How well do first-principles methods describe K6Ti2OS6 (P21/c)?

Volume: calculated: r²SCAN+rVV10 28.16 Å³/atom | expt.: 28.64 Å³/atom (diffraction)